First-principles data

hybrid DFT (HSE06) run on Ca2In2As2Te (P63/mmc) finished: calculated smallest direct gap = 0.76 eV, calculated band gap with SOC = 0.70 eV
r2SCAN+U+rVV10 run on Ni4(Se2O7)(SeO4)3 (Amm2) finished: magnetic moment = 0.00 μB per atom
DFT (r2SCAN) run on monoclinic Zn5BeGa2Al10O24 (C2, monoclinic) finished: elastic shear modulus = 109 GPa, Young's modulus of elasticity = 280 GPa
hybrid DFT (HSE06) run on monoclinic CsAlO2 (C2/c, monoclinic) finished: calculated smallest direct gap = 5.44 eV
r2SCANh run on orthorhombic Sc2Hf3Co3Cu2Sn2Sb3 (Imm2, orthorhombic) finished: calculated VBM–CBM gap = 0.86 eV
DFT (r2SCAN) run on YGa2 (I41/amd) finished: mean atomic volume = 20.9 Å³ per atom [experimental value: YGa2 (P6/mmm): volume 21.10 Å³/atom (diffraction)]
DFT (r2SCAN) run on monoclinic LaY3Al4O12 (Pm, monoclinic) finished: incompressibility = 203 GPa
G0W0@r2SCAN (with r2SCAN's spin-orbit coupling added) run on triclinic ZnIn3Al3SnN8 (P1, triclinic) finished: calculated direct QP gap (G₀W₀+SOC) = 2.55 eV, calculated energy of the minimum direct gap above Eg in G₀W₀ with SO coupling = 0.00 eV
DFT (r2SCAN) run on tetragonal Sr2CrWO6 (I4/m, tetragonal) finished: calculated VBM–CBM gap = 0.00 eV
r2SCAN+rVV10 run on Co3SnBi (Pnma) finished: maximum local magnetic moment = 1.50 Bohr magnetons, magnetisation μ0M = 0.59 T, magnitude of the spin polarisation P at the Fermi energy = 53 %, min(E_non-FM) − EFM = 9 meV per magnetic atom
r2SCAN+rVV10 run on cubic Mg3CrGa12As16 (I-43m, cubic) finished: density = 4.84 g/cm³, energy relative to the most stable decomposition products = 133 meV per atom, E_coh per atom = 3.30 eV atom⁻¹, total DOS at the Fermi energy = 0.24 per eV per atom
r2SCAN+rVV10 run on rhombohedral CsDySe2 (R-3m, rhombohedral) (remark: 4f moments left out) finished: magnetic moment = 0.00 μB per atom
hybrid DFT (HSE06) run on orthorhombic Rb2Te3 (Cmc21, orthorhombic) finished: calculated smallest direct gap = 1.20 eV
DFT (r2SCAN) run on CaInGaO4 (P4122) finished: incompressibility = 160 GPa
DFT (r2SCAN) run on U4Tc7Ge6 (Im-3m) finished: magnetic moment = 0.16 μB per atom
r2SCAN+rVV10 run on monoclinic ZnBe3Se4 (Cm, monoclinic) finished: incompressibility = 77 GPa
RPBE run on tetragonal Pa2GeSe (I41/amd, tetragonal), (001)-oriented surface finished: ΔE_H (RPBE) = -0.05 eV
r2SCAN+rVV10 run on rhombohedral NaTlIn2Se4 (R-3m, rhombohedral) finished: magnetic moment = 0.00 μB per atom
DFT (r2SCAN) run on hexagonal Mo3Co2Si3 (P63/mcm, hexagonal) finished: elastic shear modulus = 121 GPa, Young's modulus of elasticity = 308 GPa
DFT (r2SCAN) run on monoclinic Ca2CuRuO6 (P21/c, monoclinic) finished: mean atomic volume = 11.1 Å³ per atom
r2SCAN+rVV10 run on tetragonal Cd9Te7Se2 (P-4m2, tetragonal), anion: Se finished: hydrolysis energy (forming H2Se) = 0.66 eV per H₂O
hybrid DFT (HSE06) run on rhombohedral InTe (R3m, rhombohedral) finished: calculated VBM–CBM gap = 1.02 eV [experimental value: InTe (tetragonal TlSe-type, I4/mcm): band gap 0.4 eV (77 K, scanning tunnelling spectroscopy)]
r2SCAN+U run on cubic Ir2Mo3O12 (Ia-3d, cubic) finished: incompressibility = 68 GPa
r2SCAN+U run on trigonal Cs3VMo2(SO4)6 (P-3, trigonal) finished: incompressibility = 28 GPa
DFT (r2SCAN) run on tetragonal Ti6V4Fe3Ir3Bi2 (I-4m2, tetragonal) finished: mean atomic volume = 16.1 Å³ per atom
DFT (LDA) run on hexagonal Cr2GaGeC (P-6m2, hexagonal) finished: elastic shear modulus = 90 GPa, Young's modulus of elasticity = 232 GPa
DFT (r2SCAN) run on tetragonal Sr2CoO4 (I4/mmm, tetragonal) finished: density = 5.54 g/cm³, energy relative to the most stable decomposition products = 18 meV per atom, E_coh per atom = 5.11 eV atom⁻¹, total DOS at the Fermi energy = 0.29 per eV per atom
DFT (r2SCAN) run on trigonal Hf4AsN4Te (P-3m1, trigonal), (0001)-oriented surface finished: surface energy = 0.57 J/m^2
r2SCAN+rVV10 run on orthorhombic NaSi2N3 (Imm2, orthorhombic) finished: elastic shear modulus = 110 GPa, Young's modulus of elasticity = 278 GPa
DFT (r2SCAN) run on tetragonal TiSiS (P4/nmm, tetragonal), (001)-oriented surface finished: E_vac − EF = 5.23 eV
DFT (r2SCAN) run on monoclinic FeAl (P21/m, monoclinic) finished: magnetic moment = 0.00 μB per atom
DFT (r2SCAN) run on orthorhombic Ir2Ga (Pmma, orthorhombic), neutral Ir vacancy defect finished: M_tot(with vacancy) − M_tot(pristine) = 0.00 Bohr magnetons